DFT results

Cu3 Lu3 S5 Se1 in P31m, no. 157, +4.5% shear deformation between [1-100] and [11-20] / DSH / theoretical band-gap energy: 2.80 eV
C18H4Cl4N4S4 in P-1, no. 2, under 2 GPa / rVV10 / theoretical band-gap energy: 1.04 eV
AlB2-type tungsten diboride / WC / theoretical band-gap energy: 0.00 eV; vs experiment: WB2 (P63/mmc): band gap = 0 eV (metallic, no gap)
N2 Te1 Zr2 in Immm, no. 71, (001)-plane biaxial strain: +2% / DFT (PBEsol) (remark: doubtful: the gap is so narrow that the bands may be crossed or inverted) / theoretical band-gap energy: 0.13 eV
intermetallic AlMnPd6 in P4/mmm, no. 123 / DFT (r2SCAN) / theoretical band-gap energy: 0.00 eV
rubidium cobalt hydride Rb3CoH6 in Fm-3m, no. 225, (111)-plane biaxial strain: +1.2% / hybrid DFT (HSE06) / theoretical band-gap energy: 4.43 eV
intermetallic Ag2NiRhAl2 in P4mm, no. 99, under 5 GPa / revTPSS / theoretical band-gap energy: 0.00 eV
C2H6Hg2O6Se2 in C2/c, no. 15, under 6 GPa / HSE06+D3 / theoretical band-gap energy: 3.20 eV